Calculated properties

compound  space group  functional  result  measured
KCuRuF7  C2/c  r²SCAN  crystal density 3.76 g/cm³; decomposition energy (negative if stable) 21 meV/atom; cohesion energy 3.92 eV atom⁻¹  -
BaAl2Te4  I422  HSEsol  cell volume per atom 34.3 Å^3/atom  BaAl2Te4 (P4/nbm): volume = 34.77 Å³/atom (diffraction)
NaMnVF6  P42nm  r2SCAN+U  cell volume per atom 12.8 Å^3/atom  -
CsRuBr6  R-3m  r2SCAN+rVV10  crystal density 4.28 g/cm³; decomposition energy (negative if stable) 63 meV/atom; cohesion energy 2.77 eV atom⁻¹  -
Ba2OSe  R-3m  HSE  calculated min. direct gap 2.93 eV  -
Hf4Cr3Al5  P-6m2  r²SCAN  E_form -0.29 eV atom⁻¹  -
BaFe2O4 (barium monoferrite)  P6322  r²SCAN  largest altermagnetic splitting between spin-up and spin-down bands 0.04 eV; energy by which the lowest altermagnetic ordering is favored over its best non-AM competitor 99.8 meV per magnetic atom  -
PtO2 (platinum(IV) oxide)  C2/m  HSE  calculated min. direct gap 2.29 eV  -